Computed values

crystal & symmetry & system & method & remark & result & experiment \\
\hline
Pt–Rh–Pt(111) under −1.3% strain at 150 °C & - & - & RPBE harmonic vibrations & - & CO–metal stretching vibration frequency in the atop geometry 480 cm-1 & - \\
10-µm-thick 3C-Ga$_{3}$InN$_{4}$ drift layer with a doping concentration of 1 × 10¹⁶ cm⁻³ & - & - & PBEsol & - & energy above the parent binary compounds 49.4 meV/atom & - \\
Zn$_{2}$AlAsO$_{6}$ & R3, rhombohedral & - & r2SCAN & - & calculated band gap 3.28 eV & - \\
cubic perovskite RbPaO$_{3}$ & - & (100) slab & r2SCAN & - & γ$_{surf}$ 1.00 J/m² & - \\
TlSbO$_{2}$ & P2$_{1}$/m, monoclinic & - & HSE06 & - & calculated smallest valence-to-conduction band separation at the same k-point 3.29 eV & - \\
Cs$_{2}$Ge$_{2}$O$_{3}$ & I2$_{1}$3, cubic & - & PBE0 & - & PBE0 band gap 3.05 eV & - \\
antifluorite Ca$_{2}$Ge & - & - & r2SCAN & - & V/N 30.7 Å³/atom & Ca2Ge (P63mc): volume 31.39 Å³/atom (diffraction) \\
nickelphosphide (FeNi$_{2}$P) & - & - & r2SCAN & the magnetic order is undecided & magnetic moment per atom 0.70 μB/atom & - \\
Hf2ON2 & P3m1 & - & HSE06 & - & formation energy from the elements -2.21 eV atom⁻¹ & - \\
α-ThSiO$_{4}$ & - & - & G₀W₀@r2SCAN & - & one-shot GW band gap 8.76 eV & - \\
CsZnF$_{3}$ (cesium zinc fluoride) & P6$_{3}$/mmc, hexagonal & - & r2SCAN & - & formation energy from the elements -2.77 eV atom⁻¹ & - \\
TlPb2Br4Cl3 & C2/m & - & r2SCAN & - & formation energy from the elements -1.01 eV atom⁻¹ & - \\